Simulation summary

PBE+SOC predicts that CsCl-type KI(1 1 0) surface (9.2 Å slab) has a valence band maximum below the vacuum level of 4.5 eV. As measured, KI (Fm-3m) has an ionisation energy of 7.19 eV (photoelectric threshold).
PBE+D3 gives hexagonal diamond Sn(101̄0) surface [P6₃/mmc] (hydrogen-terminated film, 11.9 Å thick) a valence band maximum below the vacuum level of 4.4 eV.
HSE06@PBE predicts that the (100) surface of Zn2SeTe [Pmn21] (8.3 Å film) has a valence band maximum below the vacuum level of 6.1 eV.
PBEsol predicts that monoclinic Ga₂Al₃P₂As₃(0 1 0) surface [Cm] (5.9 Å slab) has a valence band maximum below the vacuum level of 5.4 eV.
PBE gives trigonal Cd₃ZnSe₂Te₂(112̄0) surface [P3m1] (11.1 Å slab) a valence band maximum below the vacuum level of 5.4 eV.
PBEsol predicts that the (100) surface of In3PAsSb [Imm2] (11.1 Å film) has a valence band maximum below the vacuum level of 4.6 eV.
MS2 predicts that the (11-20) surface of Li2ClBr [P3m1] (16.0 Å film) has a valence band maximum below the vacuum level of 7.5 eV.
MS2 predicts that chalcopyrite CuInSe₂(1 1 0) surface (6.1 Å slab) has a valence band maximum below the vacuum level of 5.2 eV. In the lab, CuInSe2 (I-42d) shows an ionisation energy of 5.65 eV (single crystal, (011) face, photoelectron spectroscopy).
PBE gives a two-dimensional crystal of rhombohedral GeSb₂Se₄ [R3m] (1L) (remark: doubtful) a valence band maximum below the vacuum level of 4.8 eV.
HSE06 gives the (001) surface of Cs2CdF4 [I4/mmm] (14.9 Å film) a valence band maximum below the vacuum level of 6.9 eV.
rev-vdW-DF2 predicts that a two-dimensional crystal of alpha-SnO [P4/nmm] (3L) has a valence band maximum below the vacuum level of 4.5 eV. As measured, SnO (P4/nmm) has an ionisation energy of 4.65 eV (film, p-type, measured in air, photoelectron spectroscopy in air).
PBE predicts that the (11-20) surface of MgIn2TiN4 [P-6m2] (5.3 Å film) has a valence band maximum below the vacuum level of 4.5 eV.